DFT results

- Cu3FeC6N6 (space group P-31m, trigonal): MACE-MPA-0 (machine-learned potential) shear modulus (Hill average) 11.15 GPa, Young's modulus (Hill average) 31.19 GPa, elastic constant C11 51.05 GPa, elastic constant C12 33.19 GPa, elastic constant C13 72.08 GPa, elastic constant C33 187.5 GPa
- PtAg3 (space group I4/mmm), on the lattice of PtZn3: r2SCAN+SOC density of states within about 0.2 eV of the Fermi level 0.278 states/eV per atom, mean Fermi velocity 9.299 10⁵ m/s
- Sn2GeSiO8 (space group I-4, tetragonal): SevenNet-0 (machine-learned potential) lowest optical phonon at the zone centre (negative if imaginary) 91.65 cm⁻¹
- Na3SiH7 (space group P4/mbm): DFT-PBEsol calculated smallest direct gap 2.198 eV
- MnGaCu2Se4 (space group Fmm2, orthorhombic): SOGGA11 net magnetic moment 0.50 μB/atom
- NiAs-type NbS (space group P63/mmc), at 5 GPa: DFT-HSE06 volume 14.9 Å³/atom; vs experimental value: NbS (P63/mmc) at ambient pressure: volume 15.42 Å³/atom (diffraction)
- ZnCdMg2S4 (space group P3m1, trigonal), +1.2% (0001) biaxial strain: DFT-HSE06 mean electron effective mass 0.24 m_e
- Pb3Co2Y3 (space group C2/m, monoclinic): DFT-r2SCAN volume 23.4 Å³/atom
- InAl4P4As (space group Imm2): GFN1-xTB (tight binding) (remark: without LO-TO splitting) highest zone-center phonon frequency 404 cm-1
- BiMnKCl6 (space group P312, trigonal): DFT-r2SCAN net magnetic moment 0.56 μB/atom
- SnPd2Lu2Li2Si (space group R3m, rhombohedral): DFT-r2SCAN formation energy -0.77 eV/atom
- K3TeF (space group Pm-3m, cubic): PET-OMat-S (machine-learned potential) shear modulus (Hill average) 13.16 GPa, Young's modulus (Hill average) 32.24 GPa, elastic constant C11 39.89 GPa, elastic constant C12 9.40 GPa, elastic constant C44 11.92 GPa, Poisson's ratio (Hill average) 0.225